First-principles data

Crystal, Space group, Case, Method, Remark, Result, measured
Sb2Ge3O9, -, sheet, LAK, -, ionization potential 6.65 eV, -
orthorhombic ordered Zr0.25Ti0.75O2, "Cmmm, #65", -, r2SCAN+D3(BJ)-ATM, doubtful, average electron effective mass 1.07 m_0, -
tetragonal Ta3W3N4 (tantalum tungsten nitride), "P4mm, #99", uniaxial strain ε = +0.5% along [110], SCAN, -, theoretical energy gap 0.00 eV, -
rhombohedral LiPF6, "R-3, #148", "+3% equibiaxial strain in (0001), other strain components zero", DFT-PBE, -, average nearest-neighbor distance ⟨dNN⟩ 1.693 Å; minimum first-shell distance around P 1.634 Å; distance from phosphorus to the furthest atom in its first coordination sphere 1.634 Å, -
Ge2SSe3, C2, +0.8% uniaxial strain along [001], HSE06@PBE, -, theoretical smallest direct gap 2.718 eV, -
TiV3O8, P2/m, -1.5% biaxial strain in the (001) plane, CHGNet 0.3.0 (machine-learned potential), -, strain energy Es 2.552 meV/atom; average in-plane stress (σxx + σyy)/2 (tensile > 0) -2.679 GPa, -
FeO, Fm-3m, started as I4/mmm, DFT-PBE, -, mass density 5.963 g/cm3; average nearest-neighbor distance ⟨dNN⟩ 2.155 Å; lattice parameter a 4.309 Å; shortest Fe–X distance (X any atom) 2.155 Å, "density 5.7 g/cm³ (wüstite, NaCl type, iron-deficient Fe1-xO), a = 4.31 Å (wüstite, rock-salt, non-stoichiometric, iron-deficient)"
tetragonal Ag3Cu3N2 (silver copper nitride), "P-4m2, #115", uniaxial strain ε = +1.5% along [110], DFT-PBE, -, average electron effective mass 0.61 m_0, -
alpha-MnTe, P63/mmc, spins ferromagnetic, DFT (r2SCAN), doubtful: it includes the strain energy of another functional's geometry, E_form -0.40 eV/atom, "MnTe (P63/mmc): formation enthalpy -0.5768 eV/atom (powder, 298 K, calorimetry)"
trigonal CuAlTe2 (copper aluminum telluride), "P3m1, #156", under an applied pressure of 4 GPa, DFT (LDA), -, mean atomic volume 25.3 Å³/atom, -
ScSbSeTe2, -, "sheet, uniaxial ε = -1% along the shortest lattice translation", DFT-PBE, "doubtful: the k-points may have missed a band edge, or a crossing of bands", ionization potential 5.76 eV, -
TaCuIrCo, Pmmm, -, revPBE, -, theoretical energy gap 0.00 eV, -
orthorhombic La-Sc compound La3Sc, "Imm2, #44", uniaxial strain ε = -2.4% along [010], DFT (LDA), -, average Fermi velocity 1.992 10⁵ m/s, -
tetragonal ordered CsCl0.5Br0.5, "P4/mmm, #123", -, DFT-PBEsol, -, lattice parameter a 4.153 Å; c lattice constant 8.325 Å; mass density 4.408 g/cm3; average nearest-neighbor distance ⟨dNN⟩ 3.578 Å; minimum first-shell distance around Cs 3.556 Å; distance from cesium to the furthest atom in its first coordination sphere 4.313 Å, -
orthorhombic ordered In0.75Ga0.25P, "Amm2, #38", -0.75% isotropic strain within the (001) plane, DFT-PBEsol, -, theoretical energy gap 0.55 eV, "In0.75Ga0.25P (P63mc): band gap 1.6 eV (nanostructure, 10 K, photoluminescence assigned to band-to-band emission)"
SnSiO4, P21212, -, r2SCAN+rVV10, -, average electron effective mass 0.29 m_0, -
tetragonal ordered BaHf0.5Zr0.5O3, "P4/mmm, #123", -, HSE06@PBE, -, theoretical energy gap 5.17 eV, -
ZrSe2, I41/amd, -, GFN1-xTB (tight binding), -, transverse acoustic velocity vT in polycrystalline form 2.209 km s⁻¹; Debye temperature from elastic wave velocities 247.1 K, -
chalcopyrite ZnSnSb2, -, under an applied pressure of 4 GPa, MACE-MPA-0 (machine-learned potential), without LO-TO splitting, highest Γ-point phonon frequency 221 cm-1, -
Pb4SSeTe2, Pmm2, "+1.6% biaxial strain in the (010) plane, other dimensions held", DFT (r2SCAN), -, harmonic mean of the directional hole effective masses 0.139 m_0, -
hexagonal ordered PbSe0.5Te0.5, "P-6m2, #187", under an applied pressure of 8 GPa, DFT-PBEsol, -, mean atomic volume 32.8 Å³/atom, -
trigonal ordered In0.75Ga0.25Se0.75S0.25, "P3m1, #156", +3% isotropic strain within the (0001) plane, r2SCAN+rVV10, -, theoretical smallest direct gap 0.305 eV, -
trigonal ordered Zn2Ge0.5Si0.5O4, "P3m1, #156", -, DFT-PBEsol, -, elastic modulus C13 94.40 GPa; elastic modulus C33 321.1 GPa; elastic modulus C44 45.58 GPa; isotropic Poisson ratio (VRH) 0.397; longitudinal wave velocity of the polycrystalline aggregate 5.712 km s⁻¹; transverse acoustic velocity vT in polycrystalline form 2.363 km s⁻¹, -
ZrPtS2Se2, -, sheet, DFT-PBEsol, -, average electron effective mass 0.42 m_0, -
monoclinic Sr2LaCo3O7 (strontium lanthanum cobalt oxide), "P2, #3", -, PBE+U, -, lattice parameter a 3.990 Å; unit cell dimension b 3.852 Å; c lattice constant 11.52 Å; lattice angle β of the conventional cell 90.40 deg, -
alpha-SnO, -, -, PBE+D3(BJ), -, density of electronic states g(E) within roughly 0.2 eV on either side of the Fermi level 0.033 states/eV per atom; ΔE relative to Cmce -124.4 meV/atom, -
orthorhombic ordered In0.5Ga0.5, "Aem2, #39", uniaxial strain ε = -1.2% along [001], DFT (r2SCAN), -, mean atomic volume 23.9 Å³/atom, -
cubic C, "Fd-3m, #227", under an applied pressure of 4 GPa, DFT-PBE, -, average ε∞ 5.843; directionally averaged long-wavelength refractive index 2.417; birefringence Δn (ne − no) 0.000, "C (diamond, Fd-3m) at ambient pressure: electronic permittivity 5.7, refractive index 2.417 (average index); C (graphite, P63/mmc) at ambient pressure: size of the birefringence 0.5 (single crystal)"
monoclinic Ga2Al2N2AsP, "P2, #3", +1.5% isotropic strain within the (001) plane, DFT (r2SCAN), -, lattice parameter a 5.058 Å; unit cell dimension b 5.060 Å; c lattice constant 4.950 Å; mass density 4.290 g/cm3; average nearest-neighbor distance ⟨dNN⟩ 2.093 Å; minimum first-shell distance around P 2.309 Å, -
monoclinic NaSbBr2Cl2, "Pm, #6", "+3% equibiaxial strain in (100), other strain components zero", PBE0@PBE, -, theoretical energy gap 3.13 eV, -
monoclinic CdPTe3, "C2/m, #12", uniaxial strain ε = -1.5% along [100], PBE+D3(BJ), doubtful: the gap is so narrow that the bands may be inverted, average electron effective mass 0.32 m_0, -
Mn2STe, R-3m, +2.4% uniaxial strain along [0001], SCAN, -, net magnetic moment μ 0.00 μ_B/atom, -